| Crystal | Symmetry | Case | measured | Functional | Average volume per atom [Å³ per atom] |
|---|---|---|---|---|---|
| trigonal Al₂WTi | P3m1 | - | - | DFT (PBE) | 16.2 |
| Pd5Ge2Si3 | C2/m | - | - | PET-OMAD-S (machine-learned potential) | 15.4 |
| Ni | Fm-3m | - | volume = 10.94 Å³/atom (293 K, diffraction) | DFT (PBE) | 10.9 |
| tetragonal SnO₂ (tin dioxide) | I4/m | - | SnO2 (P42/mnm): volume = 11.91 Å³/atom (diffraction) | PET-OMat-S (machine-learned potential) | 15.7 |
| orthorhombic Ag₂Li₃F₅ | Immm | -1.6% biaxial strain in the (001) plane | - | DFT (PBEsol) | 10.3 |
| trigonal Ge₂Ga₂Te₅ | P3̄m1 | -0.8% biaxial strain in the (0001) plane | - | rev-vdW-DF2 | 26.9 |
| wurtzite zinc oxide | - | - | volume = 11.90 Å³/atom (293 K, diffraction) | DFT-LDA | 11.5 |
| trigonal GaInN₂ | P3m1 | +0.75% uniaxial strain along [1-100] | - | GFN1-xTB (tight binding) | 15.0 |
| cubic Cr₃Si (trichromium silicide) | Pm3̄n | at 16 GPa | Cr3Si (Pm-3n) at ambient pressure: volume = 11.81 Å³/atom (diffraction) | SCAN | 10.5 |
| rock-salt VC | Fm-3m | - | volume = 9.14 Å³/atom (diffraction) | DFT (PBEsol) | 8.7 |
| eta-AuSn4 | Ccce | -0.75% biaxial strain in the (010) plane | unstrained AuSn4 (Aea2): volume = 24.84 Å³/atom (diffraction) | PET-MAD-S 1.6 (machine-learned potential) | 25.4 |
| rhombohedral Cd₅S₄Se | R3m | at 2 GPa | - | MACE-MPA-0 (machine-learned potential) | 26.0 |
| Ti2TaW3 | P3m1 | - | - | DFT (PBEsol) | 16.0 |
| NaBi2 | Fd-3m | - | - | PET-OMAD-S (machine-learned potential) | 33.1 |
| trigonal Zr₁₀Ge₇ | P3̄1m | - | - | DFT (PBEsol) | 19.0 |
| orthorhombic SnGeSSe | Pmc2₁ | -2% biaxial strain in the (001) plane | - | rev-vdW-DF2 | 23.4 |